Calculated properties

BaLaMgTaO₆ (P2₁) by DFT-r2SCAN -> V/N 13.1 Å³/atom
LaYSb₂Se₆ (P2₁/c) by DFT-r2SCAN -> V/N 27.9 Å³/atom
Ti4SiN3 (R-3m) by DFT-r2SCAN -> V/N 10.9 Å³/atom
Cu3Ga2VO6 (P63/mcm) by r²SCAN+U -> V/N 11.1 Å³/atom
ScTiCu₃ (I4mm) by DFT-r2SCAN -> V/N 14.7 Å³/atom
GaTi₃N₂ (P6₃/mmc) by DFT-r2SCAN -> V/N 11.8 Å³/atom
ReAlSi (I4mm) by r²SCAN+rVV10 -> V/N 13.4 Å³/atom
AlVWO₆ (Cmmm) by r²SCAN+U -> V/N 10.1 Å³/atom
BiZnO₃ (R3) by DFT-r2SCAN -> V/N 12.7 Å³/atom
reidite (ZrSiO₄) by DFT-PBEsol -> V/N 9.8 Å³/atom; vs experimental value: volume = 9.81 Å³/atom (diffraction)
XeF₂ (I4/mmm) by r²SCAN+rVV10 -> V/N 20.2 Å³/atom
GaSe (P-6m2) by vdW-DF-cx -> V/N 24.5 Å³/atom; vs experimental value: volume = 24.14 Å³/atom (diffraction)
PF₃ (Pc), nonmagnetic calculation by r²SCAN+rVV10 -> V/N 16.3 Å³/atom
Be₄SeS₃ (I-42m) by DFT-HSE06 -> V/N 14.9 Å³/atom
LaMg₂NbN₄ (I-42m) by DFT-r2SCAN -> V/N 13.9 Å³/atom
CsB₆As₅ (C2/m) by DFT-HSE06 -> V/N 21.4 Å³/atom
La4Rh3 (I-43d) by DFT-r2SCAN -> V/N 25.9 Å³/atom; vs experimental value: volume = 25.70 Å³/atom (diffraction)
Cs₄Te₂Se₃S (P1) by r²SCAN+rVV10 -> V/N 37.8 Å³/atom
Cu₂In₃Sn (Fmm2) by DFT-PBEsol -> V/N 19.3 Å³/atom
HfZr₅N₈ (Cm) by DFT-r2SCAN -> V/N 12.2 Å³/atom
AlBPN (R3m) by r²SCAN+rVV10 -> V/N 11.4 Å³/atom
hexagonal La₂O₂S by r²SCAN+rVV10 -> V/N 19.7 Å³/atom; vs experimental value: volume = 19.70 Å³/atom (diffraction)
GaSb (Pbcm) by r²SCAN+rVV10 -> V/N 25.1 Å³/atom
CaInO2 (R-3m) by DFT-r2SCAN -> V/N 14.3 Å³/atom
MgAlAsSe (Pmn2₁) by r²SCAN+rVV10 -> V/N 24.3 Å³/atom
La₂TeBr₂ (R-3m) by r²SCAN+rVV10 -> V/N 34.2 Å³/atom
W₃O₈ (P2₁) by r²SCAN+U -> V/N 16.9 Å³/atom
MgAl2S4 (I-43d) by DFT-r2SCAN -> V/N 27.4 Å³/atom; vs experimental value: MgAl2S4 (Pnma): volume = 19.10 Å³/atom (diffraction)
Mg₂ScTaO₆ (R3) by r²SCAN+U -> V/N 11.0 Å³/atom
Bi₂FeCrO₆ (P2₁) by DFT-r2SCAN -> V/N 12.0 Å³/atom
LaTaO4 (Cmc21) by DFT-r2SCAN -> V/N 13.7 Å³/atom; vs experimental value: volume = 13.61 Å³/atom (diffraction)
ScZr₄B₄C₃ (P-3m1) by DFT-PBEsol -> V/N 11.4 Å³/atom